Simulation summary

Task: estimate the PET-OMAD-S (machine-learned potential) result for the Sn2AuLi (10-10) surface (P-3m1, trigonal) (film 3.7 angstroms in thickness).
Answer: surface energy 0.6 J/m2

Q: What does DFT (PBE) give for the (110) surface of orthorhombic tridymite (SiO2) (C2221) (4.4 Å film)?
A: The computed smallest direct gap is 5.880 eV.
When bulk SiO2 (P42/mnm) is measured, the optical gap is 8.75 eV (single crystal, 290 K, optical absorption threshold).

Q: What does DFT-LDA give for a bromine-on-sulfur substitution (site 2 of 4) in VMo3S8 (P-6m2, hexagonal) (with 12.5% bromine)?
A: The net spin moment of the cell is 0.000 μB and the largest spin moment on one atom is 0.001 μB.

Task: estimate the DFT (PBEsol) result for IrTiSi2 (P2_1/m, monoclinic).
Answer: lattice constant a 4.642 Å, lattice constant b 3.991 Å, lattice constant c 6.108 Å, density 8.815 g/cm³, mean distance to the nearest neighbour 2.427 Å and β of the conventional cell 99.50 °

Task: estimate the SCAN result for a boron-on-germanium substitution (site 2 of 2) in SnGe2SiO8 (Imm2, orthorhombic) (with 16.7% boron).
Answer: largest spin moment on one atom 0.687 μB

Task: estimate the DFT (PBE) result for a neutral scandium-on-gold antisite in GaAuSc2Te5 (P3m1, trigonal) (36-atom supercell, referenced to the pure elements) (remark: doubtful: it includes the strain energy of another functional's geometry).
Answer: formation energy -3.2 eV

Task: estimate the PBE+D3(BJ) result for In4TeSe2S (P3m1, trigonal).
Answer: lattice constant a 4.066 Å and lattice constant c 16.60 Å

Q: What does PBE+D3 give for the SnMg2SiN4 (100) surface (I-4, tetragonal) (film 4.7 angstroms in thickness)?
A: The electron affinity is 3.3 eV.

Q: What does DFT (PBEsol) give for the PtZrGe (110) surface (F-43m, cubic) (film 10.8 angstroms in thickness)?
A: The mean distance to the nearest neighbour is 2.589 Å, the distance between the film's outermost nuclei is 8.712 Å and the shortest distance between two atoms is 2.516 Å.

Q: What does DFT (PBEsol) give for AgMo (P2_1/m, monoclinic)?
A: The lattice constant a is 2.696 Å, the lattice constant b is 4.094 Å, the lattice constant c is 5.812 Å, the density is 10.58 g/cm³, the mean distance to the nearest neighbour is 2.631 Å and the β of the conventional cell is 94.60 °.

Q: What does DFT (PBE) give for the (11-20) surface of SrMg2N2 (P-3m1) (7.3 Å film)?
A: The electron affinity is 2.7 eV.

Q: What does DFT-LDA give for Mg2GeO2Se2 (Cm) (remark: doubtful: the gap is so narrow that the bands may be inverted)?
A: The electron effective mass is 0.24 m_e.